First-principles data

rSCAN run on zinc monoselenide, (001)-plane biaxial strain: -0.8% finished: calculated smallest direct gap = 1.889 eV [experiment: unstrained ZnSe (F-43m): band gap 2.8 eV (0 K)]
LDA run on boron nitride (space group P-6m2, hexagonal), at a pressure of 6 GPa finished: calculated band gap = 4.00 eV [experiment: BN (P-6m2) at ambient pressure: optical gap 6.04 eV (deep-UV cryogenic micro-photoluminescence of the exciton)]